Calculated properties

According to PET-OMat-S (machine-learned potential), Pt₂Mn (Immm, no. 71) (remark: not the ground state) has an atomic volume of 15 Å³ per atom.

At the PBEsol level, HfCs₂Se₃ (Cmcm, no. 63) shows an atomic volume of 36 Å³ per atom.

At the r2SCAN+SOC level, V3Te (Pm-3m) shows an atomic volume of 15 Å³ per atom.

According to SG4, KGeP (R3m, no. 160) has an atomic volume of 25 Å³ per atom.

According to PET-OMat-S (machine-learned potential), Al₂ZnNiSr (I4mm, no. 107) has an atomic volume of 19 Å³ per atom.

According to r2SCAN, NaAg4Cl5 (I4/mmm) (+0.75% uniaxial strain along [001]) has an atomic volume of 21 Å³ per atom.

At the HISS+SOC level, MgSc3Ru2 (P4/mmm) shows an atomic volume of 19 Å³ per atom.

At the r2SCAN level, WMoPd4 (P4/mmm) shows an atomic volume of 15 Å³ per atom.

According to mBEEF, IrMo₃Zr₂ (R3̄m, no. 166) has an atomic volume of 17 Å³ per atom.

At the PBEsol level, NbRuCo2 (P4/mmm) shows an atomic volume of 13 Å³ per atom.

At the PBEsol level, Sc₃AsS₂ (C2/m, no. 12) shows an atomic volume of 18 Å³ per atom.

Experiment gives ZnLi2Si (P-3m1) a volume of 16.06 Å³/atom (diffraction). At the r2SCAN level, ZnLi₂Si (F4̄3m, no. 216) shows an atomic volume of 14 Å³ per atom.

At the PET-MAD-S 1.6 (machine-learned potential) level, ZnMg₄S₂Te₃ (R3m, no. 160) shows an atomic volume of 28 Å³ per atom.

According to PET-OMAD-S (machine-learned potential), NiBi2 (C2/m) (at 0.5 GPa) has an atomic volume of 23 Å³ per atom.

According to N12, Pd₂Ti (I4/mmm, no. 139) has an atomic volume of 15 Å³ per atom.

At the PET-OMat-S (machine-learned potential) level, GaMn₃Hf₂ (R3̄m, no. 166) shows an atomic volume of 15 Å³ per atom.

Experimentally, Cu2LiSi (Fm-3m) at ambient pressure has a volume of 12.04 Å³/atom (diffraction). At the r2SCAN level, Cu₂LiSi (Fm3̄m, no. 225) (under 20 GPa pressure) shows an atomic volume of 10 Å³ per atom.

At the r2SCAN level, RuHf₄ (I4/m, no. 87) (under 6 GPa pressure) shows an atomic volume of 19 Å³ per atom.

At the vdW-DF-cx level, Sr₂Ba₂SbBr₅ (Immm, no. 71) shows an atomic volume of 38 Å³ per atom.

According to vdW-DF2, VNO₂F₆ (Cmmm, no. 65) has an atomic volume of 12 Å³ per atom.

According to PET-MAD-S 1.6 (machine-learned potential), Bi₂CdSiN₄ (I4̄2m, no. 121) (under 10 GPa pressure) has an atomic volume of 15 Å³ per atom.

At the SevenNet-l3i5 (machine-learned potential) level, AuB (P3̄m1, no. 164) shows an atomic volume of 13 Å³ per atom.

At the SCAN+rVV10 level, Cu₅Ag (P4/mmm, no. 123) shows an atomic volume of 12 Å³ per atom.

At the PET-OMAD-S (machine-learned potential) level, AgIn₅S₈ (F4̄3m, no. 216) shows an atomic volume of 23 Å³ per atom.

At the r2SCAN level, Al₂PSb (Pmc2₁, no. 26) (under 2 GPa pressure) shows an atomic volume of 24 Å³ per atom.

At the SG4 level, AlInZr₂ (P4/mmm, no. 123) shows an atomic volume of 20 Å³ per atom.

As measured, MgPt3 (P4/mmm) has a volume of 14.00 Å³/atom (diffraction). At the r2SCAN level, MgPt₃ (Pm3̄m, no. 221) shows an atomic volume of 15 Å³ per atom.

According to r2SCAN+D3(BJ), Ga₅InSe₅S (Cm, no. 8) (under 4 GPa pressure) has an atomic volume of 23 Å³ per atom.

According to vdW-DF3-opt2, BiRbSTe (R3m, no. 160) has an atomic volume of 33 Å³ per atom.

According to PBEsol, ZnMgS₂ (P3m1, no. 156) (under 8 GPa pressure) has an atomic volume of 19 Å³ per atom.

Experimentally, Ge (Fd-3m) has a volume of 22.64 Å³/atom (298 K, diffraction). According to vdW-DF-cx, diamond-cubic Ge (Fd-3m) has an atomic volume of 23 Å³ per atom.

According to PET-OMAD-S (machine-learned potential), Pb₄CaS₅ (Immm, no. 71) has an atomic volume of 25 Å³ per atom.